According to DFT-HSE06, AcSb in Fm-3m (remark: without spin-orbit coupling) has a theoretical band gap of 0.1 eV.

At the r2SCAN+rVV10 level, the NaUF6(100) surface in Fm-3m shows a surface energy of 0.1 J/m².

At the DFT-r2SCAN level, the Nb5W3(01-18) surface in R-3m shows a work function of 4.6 eV.

At the r2SCAN+rVV10 level, Bi3SnS6 in Cmc21 shows a formation energy of -0.4 eV per atom.

At the DFT-r2SCAN level, the (001) surface of SrSc2O4 in Pnma shows an ionization potential of 5.4 eV.

At the DFT-r2SCAN level, a neutral Pt vacancy in Ca2Pt3Si5 in Ibam (Pt-rich) shows a formation energy of 2.3 eV.

At the the study of adsorption in HSE06 (starting from r2SCAN's structures) level, the Mg2ZnO3(130) surface in Immm shows an adsorption energy of H2O by HSE06 of -0.49 eV.

According to DFT-r2SCAN, iron dinitride in Pnnm has a bulk modulus of 204 GPa. As measured, it has a bulk modulus of 344 GPa (powder X-ray diffraction in a diamond anvil cell).

At the DFT-r2SCAN level, PrIn2Sn in P4/mmm shows a bulk modulus of 58 GPa.

According to RPBE, the Hf3SnN2(10-10) surface in P6_3/mmc (remark: on (10−10), next to Hf and Sn) has a barrier to splitting gaseous N2 in RPBE of 0.91 eV, a barrier to splitting adsorbed N2 in RPBE of 1.56 eV and a transition-state energy for splitting N2 in RPBE of 0.91 eV.

At the DFT-r2SCAN level, aluminum shows a theoretical band gap of 0.0 eV. In the lab, Al (Fm-3m) shows a band gap of 0 eV (a metal, no gap).

According to RPBE, the HfTaB3(131) surface in Cmcm has an adsorption energy of H by RPBE of -0.77 eV, an adsorption energy of OH by RPBE of -1.253 eV and an adsorption energy of H less that of OH by RPBE of 0.49 eV.

At the r2SCAN+rVV10 level, the MgPSe2S(001) surface in C2/m shows a surface energy of 0.1 J/m².

According to DFT-r2SCAN, the MgCdBr4(40-1) surface in C2/m has a surface energy of 0.1 J/m².

According to DFT-r2SCAN, Ca2LaGeN in P4/mmm has a theoretical band gap of 0.0 eV.

At the DFT-r2SCAN level, silver copper sulfide in Cmcm shows a density of 6.14 g/cm³, an energy above competing phases of 17 meV/atom and a cohesive energy of 3.42 eV/atom. As measured, AgCuS (Cmcm) has a density of 6.26 g/cm³ (stromeyerite, from X-ray cell).

According to r2SCAN+rVV10, the (10-11) surface of ScTi in P-6m2 has a surface energy of 1.7 J/m².

According to DFT-HSE06, strontium magnesium fluoride in Cmc2_1 has a theoretical band gap of 9.1 eV.

At the DFT-r2SCAN level, a H_i center in MgB9N in R-3m shows a binding energy of one added H atom of -2.37 eV, a volume that one added H atom takes up of 2.7 Å³ and a change of the cell's net moment with one H atom added of 1 μB.

At the DFT-r2SCAN level, Sr2Cd3 in Cmcm shows a surface energy of the lowest termination of the easiest face of 0.42 J/m² and a work function of the lowest termination of the easiest face of 2.58 eV.

According to r2SCAN+rVV10, a neutral V_Br center in Rb2SbBr5 in I4mm has a change of the net moment by a vacancy of 1 μB.

According to HSEsol, Ag8In8PTe7Se8 in C2 has a formation energy of -0.4 eV per atom.

At the the study of adsorption in HSE06+D4 (starting from r2SCAN's structures) level, the (100) surface of tetragonal LaVO4 in I41/amd shows an adsorption energy of H by HSE06+D4 of -0.19 eV.

At the DFT-r2SCAN level, Hf3ZrO8 in P1 shows a density of 9.33 g/cm³, an energy above competing phases of 20 meV/atom and a cohesive energy of 7.73 eV/atom.

According to DFT-r2SCAN, PtCu24Al7 in Imm2 has a density of 8.18 g/cm³, an energy above competing phases of 32 meV/atom, a cohesive energy of 4.08 eV/atom and a states at Fermi level of 0.29 per eV per atom.

At the r2SCAN+rVV10 level, the Dy3CuSnSe7(11-22) surface in P6_3 (remark: may be polar) shows a surface energy of 0.8 J/m².

According to DFT-r2SCAN, the (30-31) surface of CaRh3B2 in P6/mmm has a work function of 3.8 eV.

At the DFT-r2SCAN level, InGa7(BF4)8 in I-42m shows a density of 2.87 g/cm³, an energy above competing phases of 30 meV/atom and a cohesive energy of 4.67 eV/atom.

According to DFT-HSE06, scheelite-type zirconium germanate has a theoretical least direct gap of 5.98 eV, a density of 6.07 g/cm³ and an energy above competing phases of -15 meV/atom.

At the DFT-r2SCAN level, Y2Ni4Ga3 in R-3m shows a net magnetic moment of 0.0 μB per atom.

At the DFT-r2SCAN level, the Sc2CuSi3(102) surface in Fmmm shows a surface energy of 1.3 J/m².

According to r2SCAN+rVV10, orthorhombic distrontium silicide has a formation energy of -0.5 eV per atom. As measured, Sr2Si (Pnma) has a formation enthalpy of -119.1 kJ/mol (powder, 298 K, Knudsen effusion mass spectrometry and weight loss).